First-principles data

| Crystal | Symmetry | Case | Functional | Remark | Volume [Å³/atom] | measured |
|---|---|---|---|---|---|---|
| hafnium(IV) selenide | Pa$\bar{3}$, no. 205 | - | LDA | - | 23 | - |
| ordered W$_{0.75}$Mo$_{0.25}$S$_{2}$ | P$\bar{6}$m2, no. 187 | pressure: 8 GPa | CHGNet 0.3.0+D3(BJ) (machine-learned potential) | - | 16 | - |
| yttrium monoaluminate | I4/mcm, no. 140 | - | PBEsol | - | 10 | YAlO3 (P63/mmc): volume = 12.34 Å³/atom (diffraction) |
| NaZnAs | P4/nmm, no. 129 | - | SevenNet-l3i5 (machine-learned potential) | - | 21 | - |
| C11b Hf$_{2}$Cu | - | - | PET-MAD-S 1.6 (machine-learned potential) | - | 18 | volume = 18.64 Å³/atom (diffraction) |
| Y166 | P6/mmm, no. 191 | ε_[0001] = +2.4%, uniaxial | PBE | - | 18 | - |
| LaLuAl2O6 | R32 | +1% uniaxial strain along [0001] | MACE-MPA-0+D3(BJ) (machine-learned potential) | - | 10 | - |
| bcc Fe | Im-3m | - | SevenNet-l3i5 (machine-learned potential) | - | 11 | volume = 11.64 Å³/atom (10 K, diffraction) |
| wurtzite ZnS | P63mc | -1.2% biaxial strain in the (0001) plane | PBE+D3 | - | 19 | unstrained ZnS (P63mc): volume = 19.81 Å³/atom (diffraction) |
| Ni$_{5}$AuZn$_{6}$ | Pmmm, no. 47 | under biaxial strain of +2% in the (100) plane | SevenNet-0 (machine-learned potential) | doubtful: it relaxed to a cell whose proportions differ from the given one's by over 8% | 13 | - |
| B2 GdMg | Pm$\bar{3}$m, no. 221 | - | PBEsol | - | 27 | volume = 27.96 Å³/atom (diffraction) |
| ZrHfS4 | P3m1 | - | rev-vdW-DF2 | - | 22 | - |
| ZnCr2O4 | I41/amd | - | rigid-ion Morse (force field) | doubtful | 10 | ZnCr2O4 (Fd-3m): volume = 10.32 Å³/atom (298 K, diffraction) |
| ordered Hf$_{0.25}$Zr$_{0.5}$Ti$_{0.25}$O$_{2}$ | Amm2, no. 38 | - | PBE | - | 11 | - |
| zinc silicon nitride | R3m, no. 160 | pressure: 10 GPa | MS2 | - | 10 | - |
| YSc$_{2}$N$_{3}$ | C2/m, no. 12 | ε_[010] = +1.5%, uniaxial | PET-OMat-S (machine-learned potential) | - | 13 | - |